C8H12O2 (P21): calculated and measured properties

Volume
- calculated, r²SCAN+rVV10: 8 Å³/atom
- lab: 8.87 Å³/atom (298 K, diffraction)